DFT results

According to PBE+D3, ZnSeO3 (Pbca) has a unit-cell edge length a of 6.255 Å, a lattice constant b of 12.067 Å and a c lattice constant of 7.201 Å. When it is measured, a = 6.225, b = 11.976, c = 7.188 Å (diffraction, on the paper's own axes).
At the revTPSS, Reuss's bound, as under hydrostatic pressure level, dwornikite (NiSO4·H2O) shows a K0 of 57 GPa. Measurements on it find a bulk modulus of 60 GPa (monoclinic kieserite type (alpha), high-pressure crystallography).
At the HISS level, ZnWO4 (P2/c) (on the r2SCAN structure) shows a calculated Eg^dir of 5.20 eV.
According to BLYP, zinc-blende GaSb has a unit-cell edge length a of 6.353 Å. In the lab, GaSb (F-43m) shows a = 6.09 Å (single crystal, 300 K).
At the optB88-vdW level, rock-salt EuS shows a V/N of 25 Å³ per atom. Experimentally, EuS (Fm-3m) has a volume of 26.58 Å³/atom (diffraction).
According to PBE0, monoclinic CuMnO2 (No. 12) has a μ_spin(Mn) of 3.32 μ_B. In experiments on CuMnO2 (C2/m), the ordered moment is 3.03 μB (for Mn, roughly, at 4 K, by neutron diffraction, on a powder).
According to optB86b-vdW, FeB-type SiTh has a unit-cell edge length a of 7.945 Å, a lattice constant b of 4.121 Å and a c lattice constant of 5.879 Å. Experimentally, it has a = 7.88, b = 4.15, c = 5.89 Å (diffraction, on the paper's own axes).
According to HSEsol, orthorhombic LaPt (No. 63) has a formation enthalpy of -1.2 eV atom⁻¹. Experimentally, it has a formation enthalpy of -199 kJ/mol (298 K, high temperature calorimetry).
According to r2SCANh, trigonal Br2Mn (No. 164) (remark: in its own antiferromagnetic order) has a net magnetic moment μ of 0.0 μB/atom.
According to r²SCAN, α-Ca has a V/N of 43 Å³ per atom. In the lab, Ca (Fm-3m) shows a volume of 43.93 Å³/atom (298 K, diffraction).
According to an optimally tuned hybrid with spin-orbit coupling, AgBiP2Se6 (R-3) (on the r2SCAN+rVV10 structure) has a calculated Eg^dir of 1.79 eV. In experiments on it, the smallest direct gap is 1.67 eV (at 20 K, by thermoreflectance, on a thin flake).
At the r2SCANh level, perovskite F3MnRb shows a formation enthalpy of -3.1 eV atom⁻¹.
According to r2SCAN0, Reuss's bound, as under hydrostatic pressure, rhombohedral C2CaK2O6 (No. 166) has a K0 of 50 GPa. In the lab, C2CaK2O6 (R-3m) shows a bulk modulus of 48.8 GPa (single crystal, 298 K, single-crystal synchrotron XRD in helium to 6 GPa).
According to r2SCAN+U+rVV10, FeBr2 (P-3m1) has a formation enthalpy of -0.8 eV atom⁻¹. Experimentally, it has a formation enthalpy of -250 kJ/mol (trigonal).
According to HSE, orthorhombic BaO5Y2Zn (No. 62) has an ε_inf of 3.97.
At the GGA-PBEsol level, hcp Co (P63/mmc) shows a V/N of 10 Å³ per atom. Experiment gives it a volume of 11.07 Å³/atom (diffraction).
At the r2SCAN0 level, ε-FeSi shows a V/N of 11 Å³ per atom.
According to r2SCANh, rutile SnO2 (P42/mnm) has a calculated electronic band gap of 2.8 eV. When it is measured, the band gap is 3.5 eV (approximate).
At the BLYP level, hexagonal AlN3Ti4 (No. 194) shows an effective isotropic shear modulus μ of 136 GPa, a Young's modulus (isotropic average) of 327 GPa, an isotropic Poisson's ratio of 0.200, a single-crystal elastic constant C11 of 371 GPa, a single-crystal elastic constant C12 of 92.3 GPa and a single-crystal elastic constant C13 of 93.6 GPa. When it is measured, the shear modulus is 127 GPa (polycrystal, less than 1 vol% TiN), the Young's modulus is 310 GPa (polycrystal, less than 1 vol% TiN) and the Poisson's ratio is 0.22.
At the revTPSS level, HgCl (I4/mmm) shows a calculated Eg^dir of 3.30 eV.
At the AM05 level, Th3P4-type La3S4 shows a V/N of 23 Å³ per atom. As measured, La3S4 (I-43d) has a volume of 23.76 Å³/atom (diffraction).
At the RPA level, B2 GaRh (with r2SCAN cell and atomic positions) shows a crystal cohesive energy of 4.93 eV atom⁻¹.
At the r²SCAN level, monoclinic Cl4Ti (No. 14) shows a unit-cell edge length a of 9.899 Å, a lattice constant b of 6.616 Å and a c lattice constant of 9.918 Å.
According to r2SCANh, chalcopyrite CuGaS2 (with r2SCAN cell and atomic positions) has a calculated Eg^dir of 1.98 eV. In the lab, it shows a band gap of 2.43 eV (chalcopyrite).